Computed values

SevenNet-0 (machine-learned potential) gives LaNiAs (space group I41md) a single-crystal elastic constant C44 of 28.61 GPa, a Poisson's ratio (Voigt–Reuss–Hill average) of 0.362, a longitudinal acoustic velocity (polycrystalline average) of 4.364 km/s, an aggregate shear-wave velocity VS of 2.027 km/s and a Debye temperature derived from elastic moduli of 246.8 K.
r2SCAN gives BaPtSn2Si (space group I4mm) a density of states within about 0.4 eV of the Fermi energy of 0.304 states/eV per atom, a frequency of the highest optical mode at Γ in the computed cell of 313.6 cm^-1 and a mixing energy relative to BaPtSn3 and BaPtSi3 in the I4mm structure of 21.29 meV atom⁻¹.
PET-OMat-S (machine-learned potential) predicts that Cd4MgS5 (space group R3m) has a lowest optical phonon frequency at Γ (imaginary shown as negative) of 30.50 cm^-1, a κl,avg (300 K) of 9.496 W m-1 K-1, a κph(300 K) perpendicular to the c axis of 10.48 W m-1 K-1, a lattice thermal conductivity in the c direction at 300 K of 7.532 W m-1 K-1 and an orientation-averaged phonon thermal conductivity at 300 K for isotopically pure material of 9.823 W m-1 K-1.
PBEsol gives MgTa2S6 (space group C2/m) a conduction-band effective mass of 1.23 m_0.
r2SCAN predicts that cubic FeS2 (at 5 GPa) has a lowest optical phonon frequency at Γ (imaginary shown as negative) of 226.8 cm^-1, a κl,avg (300 K) of 53.62 W m-1 K-1 and an orientation-averaged phonon thermal conductivity at 300 K for isotopically pure material of 58.70 W m-1 K-1. Measurements on FeS2 (Pa-3) at ambient pressure find a thermal conductivity of 48 W/(m K) (300 K, steady-state longitudinal heat flow).
PBEsol gives SnSi5 (space group I-4m2) a single-crystal elastic constant C33 of 132.9 GPa, a single-crystal elastic constant C44 of 60.49 GPa, a Poisson's ratio (Voigt–Reuss–Hill average) of 0.243, a Vickers hardness predicted by an empirical model of 7.624 GPa, a longitudinal acoustic velocity (polycrystalline average) of 6.774 km/s and an aggregate shear-wave velocity VS of 3.947 km/s.
r2SCAN+D3(BJ) gives GaSbSSe2 (space group P3m1) an E_form of -0.43 eV/atom.
r2SCAN gives Cu2CdGeS2Se2 (space group Fmm2) (-3.6% biaxial strain in the (001) plane, other dimensions held) (remark: without LO-TO splitting) a highest Γ-point phonon frequency of 381 cm^-1.
r2SCAN predicts that zinc-blende MgSe (space group F-43m) has a volume per atom of 26.2 Å^3/atom.
vdW-DF3-opt2 predicts that Zr2SSeTe2 (space group P3m1) (-0.5% uniaxial strain along [11-20]) has a calculated E_gap of 0.00 eV.
PET-OMAD-S (machine-learned potential) gives Ba2TlSbO6 (space group I4/m) (at 4 GPa) a lowest optical phonon frequency at Γ (imaginary shown as negative) of 45.02 cm^-1.
PBEsol predicts that HfIrAg2 (space group P4/mmm) has a single-crystal elastic constant C13 of 125.9 GPa, a single-crystal elastic constant C33 of 194.4 GPa, a single-crystal elastic constant C44 of 33.79 GPa, an unscreened plasma energy averaged over polarisation directions of 4.488 eV, a free-carrier plasma energy in the ab plane of 4.753 eV and a ħω_p,c of 3.904 eV.
PBEsol predicts that beta-Ga2O3 (space group C2/m) has a lowest optical phonon frequency at Γ (imaginary shown as negative) of 105.7 cm^-1, a κl,avg (300 K) of 16.40 W m-1 K-1 and an orientation-averaged phonon thermal conductivity at 300 K for isotopically pure material of 16.55 W m-1 K-1. Measurements on it find a thermal conductivity of 0.2 W/(cm K), or 20 W/(m K) (β).
PBEsol gives Cd2Hg3Te5 (space group R3m) (-2% biaxial strain in the (0001) plane) a lowest optical phonon frequency at Γ (imaginary shown as negative) of 16.27 cm^-1.
SCAN+rVV10 gives K2H2Se (space group C2/c) a volume per atom of 22.2 Å^3/atom.
LDA+SOC gives NH4At (space group Imm2) a conduction-band effective mass of 0.25 m_0.
Tersoff (force field) predicts that hexagonal-diamond Ge (space group P63/mmc) (+1.6% biaxial strain in the (0001) plane) has a volume per atom of 23.2 Å^3/atom. In the lab, unstrained Ge (Fd-3m) shows a volume of 22.63 Å³/atom (298 K, diffraction).
r2SCAN predicts that Mn2OSe (space group I-42d) (remark: not the ground state; doubtful: the gap is so narrow that the bands may be inverted) has a harmonic average of the effective mass of holes over crystal directions of 0.196 m_0.
PBEsol predicts that Nb3Rh (space group Pm-3n) (+1% biaxial strain in the (111) plane) (remark: without LO-TO splitting) has a highest Γ-point phonon frequency of 280 cm^-1.
SevenNet-0 (machine-learned potential) predicts that Sc3O (space group R-3c) has a bulk modulus B of 110 GPa.
PET-OMat-S (machine-learned potential) predicts that CeAu2Mg (space group Fm-3m) has a volume per atom of 22.0 Å^3/atom.
r2SCAN gives Ti2Ru2CN (space group Imm2) a volume per atom of 11.8 Å^3/atom.
HSE06 predicts that InAlSe3 (space group R3c) has a calculated lowest direct band-gap energy E_dir of 1.125 eV.
PBEsol gives InHfZn (space group I4mm) an in-plane ρλ product of 9.840 10⁻¹⁶ Ω m² and a ρ × λ parallel to the c axis of 26.38 10⁻¹⁶ Ω m².
PBEsol gives HfMnPdRh (space group F-43m) a lowest optical phonon frequency at Γ (imaginary shown as negative) of 123.0 cm^-1.
SCAN+rVV10 gives Co2AgSi2 (space group P4/mbm) a density of states within about 0.2 eV of the Fermi energy of 0.298 states/eV per atom.
SG4 predicts that Ti2VZn (space group Cmmm) has a volume per atom of 14.9 Å^3/atom.
PBEsol predicts that NiVF6 (space group R-3) (remark: not the ground state) has an aggregate shear-wave velocity VS of 2.938 km/s and a Debye temperature derived from elastic moduli of 416.0 K.
r2SCAN gives Hf3TiN4 (space group Cmmm) an intrinsic resistivity at 300 K of 22.1 μΩ·cm.
r2SCAN predicts that ScSbO3 (space group C2/m) has a calculated lowest direct band-gap energy E_dir of 3.316 eV.
HSE06 gives VPd2 (space group Immm) a volume per atom of 14.0 Å^3/atom. In experiments on VPd2 (Immm), the volume is 14.18 Å³/atom (diffraction).
PBEsol predicts that Cs6Br5Cl (space group P-62m) has an E_form of -1.90 eV/atom.